Calculated properties

Calculations on Sc2SbBi (P63/mmc) (at 1.5 GPa) with HSE yield a volume per atom of 25.8 A^3/atom.
Calculations on Cu₃AuAl₄ (P4/mmm) with r2SCAN+SOC yield a volume per atom of 13.7 A^3/atom.
Calculations on Mg₂Al₂S₃Te₂ (P3̄m1) (under 1.5 GPa pressure) with HSE06+D3 yield a volume per atom of 22.9 A^3/atom.
Calculations on NbCr2C2 (R-3m) with vdW-DF3-opt1 yield a volume per atom of 10.4 A^3/atom.
With r²SCAN, we obtain for Li2Nb2Se3S (P3m1) a volume per atom of 17.6 A^3/atom.
Calculations on MgIn₂Se₄ (I4̄) with r²SCAN yield a volume per atom of 28.9 A^3/atom.
Calculations on Ca₂IrCuC (P4/mmm) with HSE yield a volume per atom of 19.9 A^3/atom.
With GGA-PBEsol, we obtain for Ti₆Nb₄CoPd (I4/mmm) ((110) biaxial strain, ε = +0.5%) a volume per atom of 15.9 A^3/atom.
With DFT-LDA, we obtain for FeCu3 (P4/mmm) a volume per atom of 11.0 A^3/atom.
Calculations on SC16 GaAs ((111) biaxial strain, ε = +1.5%) with HISS yield a volume per atom of 21.2 A^3/atom. Experimentally, unstrained GaAs (F-43m) has a volume of 22.59 Å³/atom (diffraction).
With HSE06+D3(BJ), we obtain for ordered ZrSe₀.₇₅S₁.₂₅ (Cm) a volume per atom of 22.3 A^3/atom.
Calculations on MgZn2O3 (P3m1) (at 10 GPa) with PET-OMAD-S+D3(BJ) (machine-learned potential) yield a volume per atom of 10.9 A^3/atom.
With r²SCAN, we obtain for cubic double perovskite Sr₂AlTaO₆ ((110) biaxial strain, ε = +1%) a volume per atom of 12.0 A^3/atom.
With HSE, we obtain for TlSiO3 (P-31m) a volume per atom of 14.5 A^3/atom.
Calculations on Zn₅Ag₃Al₄ (Cm) with DFT-LDA yield a volume per atom of 14.7 A^3/atom.
Calculations on Pd₂AgZn (P4/mmm) with r2SCAN+D3(BJ)-ATM yield a volume per atom of 14.8 A^3/atom.
With HSE, we obtain for Sr₂FeAuO₆ (R3̄) (remark: not the ground state; doubtful) a volume per atom of 12.2 A^3/atom.
Calculations on Heusler MnRh₂Ge (Fm3̄m) with SevenNet-0 (machine-learned potential) yield a volume per atom of 14.1 A^3/atom.
With r²SCAN, we obtain for BaMg₂AgZn (I4mm) a volume per atom of 26.3 A^3/atom.
Calculations on InSnF₅ (Immm) ((001) biaxial strain, ε = -0.75%) with SevenNet-0 (machine-learned potential) yield a volume per atom of 20.7 A^3/atom.
With r²SCAN, we obtain for HfNb₂Ru₃ (P4/mmm) a volume per atom of 16.1 A^3/atom.
With GGA-PBEsol, we obtain for ordered Al₀.₂₅In₀.₇₅P (P4̄3m) a volume per atom of 24.0 A^3/atom.
With GGA-PBEsol, we obtain for Mo₃Cu₂Al (P4/mmm) a volume per atom of 13.9 A^3/atom.
Calculations on BiSbAs₂ (R3m) (-1% strain applied along the [11̄00] axis) with HSE06+D3(BJ) yield a volume per atom of 25.8 A^3/atom.